Simulation summary

We ran PBEsol+D3 on InGaSb2 (indium gallium antimonide) (No. 156) (remark: without LO-TO splitting) and found that its ω_max(Γ) is 213 1/cm.
We ran DFT-r2SCAN on Heusler VFe2Al and found that its calculated smallest direct gap is 0.478 eV.
When hexagonal RbNiF3 (P63/mmc) is calculated with DFT-r2SCAN, the net magnetization is 0.00 μB/atom. Experiment gives it a net moment of 0.151 μB/atom (at 4.2 K, from the saturation magnetisation, on a single crystal).
We ran DFT-PBEsol on SiSn (Imm2) (+2% uniaxial strain along [100]) and found that its E_strain is 3.093 meV per atom and its uniaxial tensile stress (negative in compression) is 1.835 GPa.
We ran DFT-PBEsol on MnCoAs (manganese cobalt arsenide) (No. 129) and found that its average volume per atom is 12.6 Å³/atom.
When YHg (Pm-3m) is calculated with optB88-vdW, the average volume per atom is 25.7 Å³/atom. As measured, it has a volume of 24.92 Å³/atom (diffraction).
We ran DFT-PBE on the W-Al compound WAl2 (No. 225) and found that its electronic density of states near the Fermi level (within about 0.2 eV) is 1.152 states/eV per atom and its ⟨vF⟩ is 3.758 10⁵ m/s.
We ran DFT-PBEsol on LiInCo2O4 (lithium indium cobalt oxide) (No. 12) and found that its electronic density of states near the Fermi level (within about 0.2 eV) is 0.336 states/eV per atom, its spin polarization P close to the Fermi level is -99.77 % and its maximum local spin moment is 2.512 μB.
When MgCdTe2 (magnesium cadmium telluride) (No. 115) is calculated with DFT-PBE, the average volume per atom is 35.3 Å³/atom.
We ran DFT-r2SCAN on the La-Y compound LaY (No. 160) ((0001)-plane biaxial strain: -0.5%) and found that its calculated band gap is 0.00 eV. As measured, unstrained LaY (phase not stated) has a band gap of 0 eV (a metal, no gap).
When Ru4Ge3Sn (No. 146) ((0001)-plane biaxial strain: +0.8%) is calculated with DFT-PBEsol, the average volume per atom is 15.0 Å³/atom.
When BaSrZr2O6 (barium strontium zirconium oxide) (No. 123) is calculated with LAK (remark: doubtful), the directionally averaged hole effective mass (harmonic mean) is 1.250 m_0.
We ran DFT (LDA) on hexagonal close-packed thulium ((0001)-plane biaxial strain: +3%) and found that its εzz (z normal to the (0001) plane) is -0.780 %.
We ran revPBE on a 2D sheet of ZrSnTe4 (zirconium tin telluride) and found that its enthalpy of formation is -0.49 eV/atom.
When TiNiCuLi (P4mm) is calculated with MACE-MPA-0 (machine-learned potential) (remark: doubtful: it relaxed to a cell whose proportions differ from the given one's by over 8%), the average volume per atom is 14.0 Å³/atom.
We ran DFT-r2SCAN on disilicon dinitride oxide (Si2N2O) (No. 36) (-2.4% (001) biaxial strain, out-of-plane dimension fixed) and found that its E_strain is 14.02 meV per atom and its ⟨σ∥⟩ (tension positive) is -7.685 GPa.